Calculations on a (100)-oriented barium disulfide surface (space group Cmmm) (4.3 Å thick) with DFT (PBE) yield an ionisation energy of 3.98 eV.
Calculations on the neutral C interstitial in Ni3Sn-type Mg₀.₇₅Cd₀.₂₅ (periodic cell with 24 atoms) with r²SCAN+D3(BJ) (remark: doubtful) yield a D(E) averaged from about 0.4 eV below to about 0.4 eV above EF of 0.363 states/eV per atom.
Calculations on a (112̄0)-oriented Al₃AsP₂ surface (space group P3m1) (5.9 Å thick) with AM05 yield an electron affinity χ of 4.97 eV.
Calculations on a Sn atom occupying an Al lattice site (4-fold site) in magnesium aluminate (space group R3m) (site fraction 1/8) with r2SCAN meta-GGA (remark: doubtful: it includes the strain energy of another functional's geometry) yield a ΔE_sub of 5.30 eV.
With DFT (PBE), we obtain for a (001)-oriented CHfN₂Nb₂ surface (space group Immm) (14.1 Å thick) (remark: doubtful: it includes the strain energy of another functional's geometry) a surface energy σ of 1.98 J m-2.
Calculations on a (100)-oriented TiW₃ surface (space group C2/m) (8.9 Å thick) with DFT-LDA (remark: doubtful: it includes the strain energy of another functional's geometry) yield a surface energy σ of 3.51 J m-2.
Calculations on VSnSe4 (space group P2/m) with PBE+D3(BJ) yield a D(E) averaged from about 0.4 eV below to about 0.4 eV above EF of 0.548 states/eV per atom and a largest local spin magnetic moment μ_spin of 0.996 μB.
With DFT (PBE), we obtain for CdI2-type iron(II) bromide (space group P3̄m1) a magnetization M of 1.33 Bohr magnetons per atom. Experimentally, it has a saturation moment per atom of 1.416 μB (in a saturating field, 4.2 K, magnetization above the metamagnetic transition at 3.15 T).
With r2SCAN meta-GGA, we obtain for an O atom occupying a N lattice site in C₃NTi₄ (space group Pm3̄m) (site fraction 1/4) a D(E) averaged from about 0.4 eV below to about 0.4 eV above EF of 0.241 states/eV per atom.
Calculations on a (110)-oriented HInO₂ surface (space group Pmn2₁) (13.6 Å thick) with HSE06@PBE yield an electron affinity χ of 4.98 eV.
Calculations on the neutral Li interstitial in rocksalt tin telluride (supercell of 32 atoms, under tellurium-rich conditions) with DFT (PBEsol) yield an E_form of -0.21 eV.
With DFT (PBE), we obtain for ordered Ta₀.₅Nb₀.₅ReSi₄ (space group P1̄) a mean atomic volume of 13.9 A^3/atom.
Calculations on P substituting for C (site 1 of 2) in CSi3 (space group P3m1) (1 in 8) with MACE-MPA-0 (machine-learned potential) yield a ΔE_sub of -0.02 eV.
With DFT (PBE), we obtain for a (100)-oriented IrRu₃ surface (space group Imm2) (4.0 Å thick) a D(E) averaged from about 0.2 eV below to about 0.2 eV above EF of 1.617 states/eV per atom.
With DFT-LDA, we obtain for a (100)-oriented B₂Mo₃ surface (space group P4/mbm) (9.0 Å thick) (remark: doubtful: it includes the strain energy of another functional's geometry) a surface energy σ of 3.68 J m-2.
Calculations on YScAl4N6 (space group Cm) with rSCAN yield a calculated maximum gap around the Fermi energy of 3.025 eV and a calculated energy gap between occupied and unoccupied states of 3.025 eV.
With MS2, we obtain for a sheet of ordered SnPtS₁.₅Se₂.₅ (remark: doubtful) an electron affinity χ of 4.43 eV.
With DFT (PBEsol), we obtain for a Sn atom occupying an As lattice site (site 1 of 2) in ordered AlP₀.₆As₀.₄ (space group R3m) (site fraction 1/8) a cell length a of 3.931 Å, a unit-cell edge length c of 48.62 Å, a mean dopant-site bond length (CN = 4) of 2.593 Å and a ΔV_atom/V_atom of 1.243 %.
Calculations on a (110)-oriented C₂TiV surface (space group P4/mmm) (12.6 Å thick) with r2SCAN meta-GGA yield a surface energy σ of 1.42 J m-2.
With DFT (PBEsol), we obtain for a neutral missing O atom in stishovite (silica) (supercell of 24 atoms, under oxygen-rich conditions) (remark: doubtful: it includes the strain energy of another functional's geometry) an E_form of 6.57 eV.
With optB88-vdW, we obtain for the neutral O interstitial in CGe₃Si₂ (space group P3m1) (periodic cell with 24 atoms) a D(E) averaged from about 0.4 eV below to about 0.4 eV above EF of 0.090 states/eV per atom.
Calculations on ScSbSe2Te (space group R3m) with PET-OMAD-S+D3(BJ) (machine-learned potential) yield a mean atomic volume of 24.6 A^3/atom.
With DFT (PBE), we obtain for an In atom occupying a Si lattice site in willemite-II silicon nitride (space group I4̄3d) (site fraction 1/12) a ΔE_sub of 4.72 eV.
With HSE06@PBE, we obtain for a sheet of MoSSe (space group P3m1) (thickness of 3 layers) a calculated band gap of 1.36 eV. In the lab, MoSSe (P3m1) shows an optical gap of 1.78 eV (film, 1 layer, 0 K, photoluminescence of the neutral exciton).
With HSE06@PBE, we obtain for the (100) surface of TaNbO5 (space group Pmn21) (9.6 Å film) a calculated min. direct gap of 4.191 eV.
Calculations on CdMgO₆Zn₄ (space group P2/m) with DFT (PBEsol) yield a calculated maximum gap around the Fermi energy of 0.614 eV and a calculated energy gap between occupied and unoccupied states of 0.614 eV.
Calculations on ordered Hf₀.₇₅Zr₀.₂₅N (space group Pm3̄m) with TPSS yield a D(E) averaged from about 0.4 eV below to about 0.4 eV above EF of 0.276 states/eV per atom.
Calculations on a Sn atom occupying a Ga lattice site (site 2 of 2) in ordered In₀.₅GaAl₀.₅O₃ (space group R3) (site fraction 1/8) with RPBE+D3 (remark: doubtful: it includes the strain energy of another functional's geometry) yield a ΔE_sub of 2.02 eV.
Calculations on a (100) film of titanium dioxide (approximately 9 Å thick) with DFT (PBE) yield an ionisation energy of 7.68 eV.
With DFT (PBEsol), we obtain for ordered Sc₀.₅In₀.₅N (space group Pmmn) a bulk modulus K of 194 GPa.
Calculations on a (112̄0)-oriented ordered Sn₀.₂₅Si₀.₇₅C surface (space group R3m) (4.8 Å thick) with DFT (PBE) yield a mean nearest-neighbour distance of 1.864 Å, a slab thickness between the outermost nuclei of 3.807 Å and a min. internuclear distance of 1.787 Å.
Calculations on a neutral missing As atom in AsIn₃P₂ (space group P3m1) (periodic cell with 24 atoms) with PBEsol+D3 (remark: doubtful: the moment doesn't fit the electron count, so bands are partly filled on this k-mesh) yield a calculated energy gap between occupied and unoccupied states of 0.000 eV.